formula  symmetry  functional  isotropic shear modulus [GPa]  tensile modulus (isotropic) [GPa]  Poisson's ratio of a randomly oriented polycrystal  stiffness matrix element C11 [GPa]  stiffness matrix element C12 [GPa]  stiffness matrix element C13 [GPa]  lab value
hexagonal ReB2  -  vdW-DF2  246  580  0.178  584  122  105  shear modulus 276 GPa (polycrystal, 300 K, resonant ultrasound spectroscopy), Young's modulus 642 GPa (polycrystal, 300 K, resonant ultrasound spectroscopy), Poisson's ratio 0.21 (hexagonal ReB2 type, 295 K, resonant ultrasound spectroscopy), C11 674 GPa (hexagonal ReB2 type, 295 K, resonant ultrasound spectroscopy), C12 192 GPa (hexagonal ReB2 type, 295 K, resonant ultrasound spectroscopy), C13 185 GPa (295 K, resonant ultrasound spectroscopy)
W  -  AM05  161  416  0.290  560  216  216  shear modulus 161 GPa (polycrystal, 293 K), Young's modulus 411 GPa (bcc), Poisson's ratio 0.29 (bcc), C11 501 GPa (cubic, single crystal, 293 K), C12 207 GPa (single crystal)
A15 Mo3Si  No. 223  PBE0  153  388  0.268  534  152  152  Young's modulus 304.11 GPa, C11 505 GPa (single crystal, nanoindentation)
H-phase AlTi2N  -  HSEsol  141  337  0.194  376  79.8  102  shear modulus 120 GPa (211 MAX phase), Young's modulus 285 GPa (polycrystal, resonant ultrasound spectroscopy), Poisson's ratio 0.18 (MAX phase, hexagonal)
rock-salt KBr  Fm-3m  HSEsol  8.49  21.6  0.273  37.8  4.9  4.9  shear modulus 8 GPa (polycrystal, 97% dense), Young's modulus 26.9 GPa (cubic, single crystal), Poisson's ratio 0.283 (rock salt, 298 K, Hill average of single-crystal constants, ultrasonic pulse), C11 35 GPa (NaCl type, single crystal), C12 5.8 GPa (adiabatic)
B2 CsCl  -  HSEsol  11.1  27.8  0.255  38.5  9.1  9.1  shear modulus 10.03 GPa (CsCl type, 298 K, Hill average from single-crystal constants, ultrasonic pulse), Young's modulus 25 GPa (cubic, 293 K, polycrystal average from single-crystal data), Poisson's ratio 0.27 (cubic, 293 K, polycrystal average from single-crystal data), C11 36.64 GPa (single crystal, 298 K), C12 8.82 GPa (CsCl type, single crystal, 298 K)
InP  -  DFT-LDA  33.9  87.8  0.295  100  56.6  56.6  shear modulus 34.3 GPa (isotropic average of measured elastic constants), Young's modulus 89 GPa, Poisson's ratio 0.36, C11 102 GPa (cubic, single crystal, 298 K), C12 56.1 GPa (zincblende, 300 K)